Simulation summary

Task: estimate the PET-OMat-S+D3(BJ) (machine-learned potential) result for In5GaP6 in P-4m2 (+2% uniaxial strain along [001]).
Answer: volume 24.8 Å³ per atom

Q: What does PBE+U give for Cs2RbFe2F9 in P63/mmc?
A: The volume is 19.0 Å³ per atom.

Q: What does PET-OMat-S (machine-learned potential) give for RuCo4Si10 in C2/m, #12?
A: The volume is 13.2 Å³ per atom.

Q: What does Stillinger-Weber (force field) give for HgZn3Se2Te2 in Pmm2, #25 (under uniaxial strain of +1% in the [100] direction)?
A: The volume is 26.9 Å³ per atom.

Q: What does PBE+D3(BJ) give for Mo3ReS8 in Pmm2, #25?
A: The volume is 17.1 Å³ per atom.

Task: estimate the PET-OMat-S (machine-learned potential) result for Cd3MgS3Se in P3m1, #156.
Answer: volume 26.3 Å³ per atom

Task: estimate the PET-OMAD-S (machine-learned potential) result for ordered W0.5Mo0.5O3 in P4cc, #103 (P = 2.5 GPa).
Answer: volume 13.1 Å³ per atom

Q: What does WC give for MnFePd2 in I-4m2?
A: The volume is 13.6 Å³ per atom.

Task: estimate the DFT (PBEsol) result for orthorhombic Ca3Mn2O7 in Cmc21, #36 (under uniaxial strain of -1.5% in the [001] direction).
Answer: volume 10.9 Å³ per atom
Experiment gives unstrained Ca3Mn2O7 (Cmc21) a volume of 11.10 Å³/atom (298 K, diffraction).

Task: estimate the rev-vdW-DF2 result for SnPtSSe3 in P3m1, #156.
Answer: volume 23.1 Å³ per atom

Task: estimate the DFT-LDA result for Cr2WMoN4 in P3m1, #156.
Answer: volume 8.8 Å³ per atom

Task: estimate the DFT (PBE) result for Cs2SiSe4 in C2/m, #12.
Answer: volume 38.6 Å³ per atom
In experiments on it, the volume is 35.12 Å³/atom (298 K, diffraction).

Task: estimate the r2SCAN meta-GGA result for Si8CGe7 in Amm2, #38.
Answer: volume 19.6 Å³ per atom

Task: estimate the DFT (PBEsol) result for ZrMoN2 in P-6m2, #187 (+0.75% isotropic strain within the (0001) plane).
Answer: volume 11.0 Å³ per atom

Q: What does PBE+D3(BJ) give for Ti2VSe3Te3 in P3m1, #156?
A: The volume is 22.5 Å³ per atom.

Task: estimate the DFT (PBEsol) result for CsVI3 in P63/mmc, #194 (spin-restricted).
Answer: volume 35.2 Å³ per atom
In experiments on CsVI3 (P63/mmc), the volume is 38.72 Å³/atom (diffraction).

Task: estimate the DFT (PBEsol) result for LuIr3B2 in P6/mmm, #191.
Answer: volume 13.0 Å³ per atom

Q: What does MACE-MPA-0 (machine-learned potential) give for CaAl2ZrO6 in R32, #155?
A: The volume is 10.1 Å³ per atom.

Task: estimate the r2SCAN meta-GGA result for cubic perovskite CaMoO3 in Pm-3m, #221 (P = 2 GPa).
Answer: volume 12.0 Å³ per atom
Measurements on CaMoO3 (Pnma) at ambient pressure find a volume of 11.84 Å³/atom (diffraction).

Q: What does MACE-MPA-0 (machine-learned potential) give for CuFeP2O7 in C2, #5?
A: The volume is 11.5 Å³ per atom.

Task: estimate the MACE-MPA-0 (machine-learned potential) result for Ba2MnCdO4 in P4/mmm, #123 (+1.2% isotropic strain within the (001) plane).
Answer: volume 19.1 Å³ per atom

Task: estimate the DFT-LDA result for wurtzite ZnS in P63mc (started as wurtzite).
Answer: volume 18.5 Å³ per atom
Experiment gives ZnS (P63mc) a volume of 19.81 Å³/atom (diffraction).

Q: What does PET-OMAD-S (machine-learned potential) give for L12 Pt3Sn (-1.5% isotropic strain within the (110) plane)?
A: The volume is 15.9 Å³ per atom.
When unstrained Pt3Sn (Pm-3m) is measured, the volume is 16.00 Å³/atom (diffraction).

Task: estimate the DFT (PBEsol) result for B2 CoAl in Pm-3m.
Answer: volume 11.3 Å³ per atom

Q: What does PET-OMat-S (machine-learned potential) give for Si7Ge3Sn4 in Imm2, #44?
A: The volume is 25.2 Å³ per atom.

Q: What does PBE+rVV10L give for cubic BaSnO3 in Pm-3m (+0.75% uniaxial strain along [110])?
A: The volume is 14.6 Å³ per atom.
When unstrained BaSnO3 (Pm-3m) is measured, the volume is 13.87 Å³/atom (diffraction).

Q: What does DFT (PBEsol) give for W6CoCu in Pm-3, #200?
A: The volume is 14.6 Å³ per atom.

Q: What does SevenNet-0 (machine-learned potential) give for GaAlNAs in P3m1, #156?
A: The volume is 17.2 Å³ per atom.

Q: What does PBE+D3(BJ) give for ilmenite-type CaSnO3 (P = 12 GPa)?
A: The volume is 12.6 Å³ per atom.
As measured, CaSnO3 (R-3) at ambient pressure has a volume of 13.29 Å³/atom (diffraction).

Task: estimate the PET-MAD-S 1.6 (machine-learned potential) result for CuGaS2 in P3m1, #156.
Answer: volume 18.8 Å³ per atom
In experiments on CuGaS2 (I-42d), the volume is 18.75 Å³/atom (diffraction).

Q: What does PET-OMat-S (machine-learned potential) give for RuNi in R-3m, #166 (+1.6% isotropic strain within the (0001) plane)?
A: The volume is 12.7 Å³ per atom.

Q: What does DFT (PBEsol) give for HTaO3 in R-3, #148?
A: The volume is 11.3 Å³ per atom.